Calculated properties

formula; space group; case; measured; functional; remark; result
Ag8Pd; I4/mmm; -; -; LDA; -; mean density of states in a window of roughly ±0.4 eV centred on EF 0.244 states/eV per atom
CuSrAsF; P4/nmm; -; -; PET-MAD-S 1.6 (machine-learned potential); -; bulk modulus K 69 GPa
WZr2Si2; P4/mbm; neutral W monovacancy (V_W), vs. pure elements, 30 atoms/cell; -; PBEsol; -; E_f 2.22 eV
ZnHg2Te3; Cc; (010) surface, film thickness 13.5 Å; -; r2SCAN; -; ionisation energy 5.14 eV
ZnTi4; I4/mmm; Ta dopant on a Ti site (Ta_Ti) (next to 12 Ti), 1 in every 20 substituted; -; r2SCAN; -; "lattice constant a 2.895 angstrom; lattice constant c 19.80 angstrom; mean distance between the dopant and its 12 nearest neighbours 2.911 angstrom; relative change in volume per atom 0.087 %"
GaCuLaMg; F-43m; Cd dopant on a Mg site (Cd_Mg), 1 in every 8 substituted; -; r²SCAN+SOC; -; substitutional energy 0.08 eV
TaW3; Immm; (010) surface, 9.0 Å film; -; PBEsol; -; γ_surf 3.40 J m⁻²
MnP-type platinum monosilicide; -; -; volume 14.79 Å³/atom (diffraction); r²SCAN+rVV10+SOC; -; cell volume per atom 14.9 A^3/atom
InCu3Au4Sn4; C2/m; (100) surface, 13.2 Å film; -; rev-vdW-DF2; -; work function Φ 4.48 eV
NbB3; C2/c; W substituting for Nb, 25% W; -; PBEsol; -; mean density of states in a window of roughly ±0.4 eV centred on EF 0.253 states/eV per atom
NiFeTi4; P4/mmm; (101) surface, film thickness 11.3 Å; -; PBEsol; -; γ_surf 2.45 J m⁻²
Mn5Si3-type Y5Si3; -; Co dopant on a Si site (Co_Si), 1 in every 12 substituted; -; r2SCAN; -; mean density of states in a window of roughly ±0.4 eV centred on EF 0.628 states/eV per atom
Zn3Cd2Te5; R3m; neutral Zn antisite on the Te site (Zn_Te) (site 4 of 5), vs. pure elements, 40 atoms/cell; -; r²SCAN+D3(BJ)-ATM+SOC; doubtful: it includes the strain energy of another functional's geometry; E_f 3.63 eV
SnZrMg; P4/nmm; (001) surface, film thickness 7.8 Å; -; r2SCAN; -; γ_surf 1.25 J m⁻²
In6PAs2Sb3; P3m1; Si dopant on an As site (Si_As) (site 2 of 2), 1 in every 6 substituted; -; mBEEF; doubtful: it includes the strain energy of another functional's geometry; substitutional energy 1.56 eV
RuWTaTi; P4mm; neutral Ti monovacancy (V_Ti), 32 atoms per supercell; -; r2SCAN; -; mean density of states in a window of roughly ±0.4 eV centred on EF 0.635 states/eV per atom
BS2; P21/c; Al substituting for B (site 1 of 2), 1 in 16; -; r²SCAN+D3(BJ); -; "lattice constant a 6.853 angstrom; unit-cell parameter b 10.61 angstrom; lattice constant c 7.592 angstrom; mean distance between the dopant and its 3 nearest neighbours 2.195 angstrom; relative change in volume per atom 1.063 %"
MgHg2Zn2Te5; I-4m2; -; -; r2SCAN; -; "theoretical widest DOS gap near the Fermi level EF 0.733 eV; theoretical occupied-unoccupied gap 0.733 eV"
Ni3PtCo2; Amm2; (010) surface, film thickness 6.4 Å; -; r2SCAN; -; γ_surf 2.27 J m⁻²
Ta4VGe3; I4/mcm; -; -; HSE06; -; theoretical E_gap 0.00 eV
SnN2; Pa-3; (001) surface, 10.2 Å film; -; HSE06; -; theoretical direct gap Eg,dir 1.622 eV
TiCu5; F-43m; neutral Ti-on-Cu antisite (16-fold site), 24-atom cell; -; r2SCAN; -; "mean outward relaxation of the nearest neighbours around the defect 0.010 angstrom; displacement d_max of the most displaced host atom 0.045 angstrom"
Zn4SeTe2S; Cm; -; -; PET-OMat-S (machine-learned potential); -; cell volume per atom 25.6 A^3/atom
CrTi4Ge3; I4/mcm; -; -; PET-OMat-S (machine-learned potential); -; formation energy -0.60 eV per atom
SnCu2Zr; P6_3/mmc; (10-10) surface, film thickness 11.1 Å; -; r²SCAN+SOC; -; work function Φ 3.52 eV
Ga5P4As; I-4m2; (100) surface, 7.8 Å film; -; MACE-MPA-0 (machine-learned potential); -; γ_surf 0.68 J m⁻²
diamond (carbon); -; Se at a substitutional site (Se_C), 1 in every 54 substituted; -; HSE06; doubtful: it includes the strain energy of another functional's geometry; substitutional energy 15.55 eV
AgPd2Hf; P4/mmm; -; -; r²SCAN+SOC; -; mean density of states in a window of roughly ±0.4 eV centred on EF 0.332 states/eV per atom
Cu8Au2Si; -; (100)-cut slab, thickness ≈ 13 Å, indices referred to the ordered cell, Li substituted for the outermost Au; -; r2SCAN; -; work function Φ 3.00 eV
HgCd2MgS4; Pm; Bi dopant on a Mg site (Bi_Mg), 1 in every 4 substituted; -; HSE06; -; "theoretical widest DOS gap near the Fermi level EF 1.959 eV; theoretical occupied-unoccupied gap 0.000 eV"
Ni2CeSi2; I4/mmm; -; -; PBEsol; -; mean density of states in a window of roughly ±0.4 eV centred on EF 1.649 states/eV per atom
GaPd14V; P4/mmm; neutral Pd monovacancy (v_Pd) (site 2 of 5), 32 atoms per supercell; -; r²SCAN+D3(BJ)-ATM; -; "mean density of states in a window of roughly ±0.4 eV centred on EF 1.102 states/eV per atom; spin polarization near the Fermi level 20.20 %; largest atomic spin magnetic moment 1.692 μ_B"